Computed values

formula & symmetry & case & expt. & theory & result \\
\hline
ordered In$_{0.5}$Ga$_{1.5}$O$_3$ & R3 & biaxially strained by +1% in the (0001) plane & - & GGA-PBEsol & lattice constant a 5.186 Å; lattice constant c 13.59 Å; density 6.610 g/cm³; mean distance to the nearest neighbour 1.965 Å; shortest distance from Ga to its first shell of neighbours 1.938 Å; longest distance from Ga to its first shell of neighbours 2.112 Å \\
ErFe4Ge2 & Pnnm, #58 & - & - & GGA-PBE & lattice constant a 6.603 Å; lattice constant b 7.619 Å; lattice constant c 4.081 Å \\
cubic cesium hexafluoroaluminate & - & ε_[111] = +1%, uniaxial & unstrained Cs3AlF6 (Fm-3m): a = 9.323 Å (diffraction) & GGA-PBEsol & lattice constant a 9.222 Å; density 4.571 g/cm³; mean distance to the nearest neighbour 2.212 Å; shortest distance from Cs to its first shell of neighbours 2.784 Å; longest distance from Cs to its first shell of neighbours 3.355 Å; mean transverse strain -0.453 % \\
Na4H3F & P4/mmm & - & - & GGA-PBEsol & lattice constant a 3.352 Å; lattice constant c 9.480 Å; density 1.778 g/cm³; mean distance to the nearest neighbour 2.349 Å; shortest distance from H to its first shell of neighbours 2.350 Å; longest distance from H to its first shell of neighbours 2.407 Å \\
cuprite (cuprous oxide) & - & - & a = 4.263 Å, density 6 g/cm³ (cubic) & GGA-PBEsol & lattice constant a 4.232 Å; density 6.271 g/cm³; mean distance to the nearest neighbour 1.832 Å \\
Pd$_6$GeSi$_2$ & P$\bar{6}$ & under 9 GPa pressure & - & GGA-PBEsol & lattice constant a 6.488 Å; lattice constant c 3.361 Å; density 10.40 g/cm³; mean distance to the nearest neighbour 2.449 Å; shortest distance from Ge to its first shell of neighbours 2.417 Å; longest distance from Ge to its first shell of neighbours 2.681 Å \\
ordered W$_{0.5}$Mo$_{0.5}$O$_3$ & P2$_1$ & - & - & r²SCAN & lattice constant a 3.936 Å; lattice constant b 7.586 Å; lattice constant c 7.362 Å; density 5.677 g/cm³; mean distance to the nearest neighbour 1.780 Å; β of the conventional cell 90.02 ° \\
Y$_3$Mn$_6$NiC$_2$ & P6$_3$/mmc & - & - & GGA-PBE & lattice constant a 5.227 Å; lattice constant c 14.23 Å \\
PtNiTe$_2$ & P$\bar{3}$m1 & ε_[1$\bar{1}$00] = +1.5%, uniaxial & - & GGA-PBE & lattice constant a 4.200 Å; lattice constant c 5.410 Å; density 10.36 g/cm³; mean distance to the nearest neighbour 2.699 Å; shortest distance from Te to its first shell of neighbours 2.697 Å; longest distance from Te to its first shell of neighbours 2.813 Å \\
ordered Pb$_3$SnSe$_{1.5}$Te$_{2.5}$ & Amm2 & biaxially strained by +1% in the (001) plane & - & GGA-PBEsol & lattice constant a 4.487 Å; lattice constant b 8.971 Å; lattice constant c 25.07 Å; density 7.753 g/cm³; mean distance to the nearest neighbour 3.081 Å; shortest distance from Se to its first shell of neighbours 2.988 Å \\
YRe$_2$SiC & Cmcm & under 8 GPa pressure & - & GGA-PBE & lattice constant a 3.882 Å; lattice constant b 10.80 Å; lattice constant c 7.207 Å; density 11.02 g/cm³; mean distance to the nearest neighbour 2.183 Å; shortest distance from Y to its first shell of neighbours 2.687 Å \\
ordered W$_{0.5}$Mo$_{0.5}$RuCo$_2$ & Amm2 & biaxially strained by +1% in the (001) plane & - & GGA-PBEsol & lattice constant a 4.180 Å; lattice constant b 5.233 Å; lattice constant c 8.917 Å; density 12.22 g/cm³; mean distance to the nearest neighbour 2.518 Å; shortest distance from Co to its first shell of neighbours 2.505 Å \\
Cr$_2$AuPb$_2$ & I4$_1$/amd & - & - & GGA-PBE & lattice constant a 5.008 Å; lattice constant c 18.54 Å \\
BaMn3Co4O12 & Im-3 & - & - & PBE+U & lattice constant a 7.446 Å \\
CaZn$_2$Ge$_2$ & P4/nmm & - & - & GGA-PBEsol & lattice constant a 4.226 Å; lattice constant c 10.55 Å; density 5.572 g/cm³; mean distance to the nearest neighbour 2.626 Å \\
chalcopyrite copper gallium diselenide & - & under 6 GPa pressure & CuGaSe2 (chalcopyrite, I-42d) at ambient pressure: a = 5.61 Å (300 K), density 5.56 g/cm³ & GGA-PBEsol & lattice constant a 5.445 Å; lattice constant c 10.82 Å; density 6.032 g/cm³; mean distance to the nearest neighbour 2.339 Å; shortest distance from Ga to its first shell of neighbours 2.380 Å; longest distance from Ga to its first shell of neighbours 2.380 Å \\
trigonal Te & P3221 & -1% uniaxial strain along [1-100] & unstrained Te (A8, P3121): a = 4.45 Å (293 K); unstrained Te (metallic, P3121): density 6.25 g/cm³ (293 K) & PBE+D3(BJ) & lattice constant a 4.285 Å; lattice constant c 5.989 Å; density 6.631 g/cm³; mean transverse strain 0.268 % \\
triclinic Cd3SSeTe & P1 & Cm site ordering, fraction of unlike pairs = 71% & - & GGA-PBE & lattice constant a 4.419 Å; lattice constant b 6.234 Å; lattice constant c 7.654 Å; density 5.232 g/cm³; mean distance to the nearest neighbour 2.642 Å \\
NbReB4 & P-6m2 & - & - & DFT-LDA & lattice constant a 2.995 Å; lattice constant c 14.04 Å; density 9.812 g/cm³; mean distance to the nearest neighbour 1.918 Å \\
Au$_2$Bi$_2$PNCl$_2$ & R3m & under 3 GPa pressure & - & rVV10 & lattice constant a 3.917 Å; lattice constant c 42.20 Å; density 8.240 g/cm³; mean distance to the nearest neighbour 2.498 Å; shortest distance from Au to its first shell of neighbours 2.264 Å; longest distance from Au to its first shell of neighbours 2.452 Å \\
Y-123 (YBa$_2$Cu$_3$O$_7$) & - & biaxially strained by -1% in the (001) plane & YBa2Cu3O7 (Pmmm): a = 3.814, b = 3.881, c = 11.639 Å (diffraction, on the paper's own axes); unstrained YBa2Cu3O7 (Pmmm): density 6.3 g/cm³ & r²SCAN & lattice constant a 3.773 Å; lattice constant b 3.834 Å; lattice constant c 11.74 Å; density 6.512 g/cm³; mean distance to the nearest neighbour 2.059 Å; shortest distance from O to its first shell of neighbours 1.854 Å \\
HfZrCN & R3m & - & - & GGA-PBE & lattice constant a 3.269 Å; lattice constant c 16.04 Å; density 9.923 g/cm³; mean distance to the nearest neighbour 2.300 Å \\
CoNiCu & Imm2 & biaxially strained by -1.5% in the (100) plane & - & GGA-PBEsol & lattice constant a 2.489 Å; lattice constant b 3.467 Å; lattice constant c 7.301 Å; density 9.550 g/cm³; mean distance to the nearest neighbour 2.418 Å; shortest distance from Cu to its first shell of neighbours 2.417 Å \\
NiAl5 & C2/m & +1.5% biaxial strain in the (001) plane & - & r²SCAN & lattice constant a 4.774 Å; lattice constant b 8.416 Å; lattice constant c 4.692 Å; density 3.633 g/cm³; mean distance to the nearest neighbour 2.699 Å; shortest distance from Ni to its first shell of neighbours 2.701 Å \\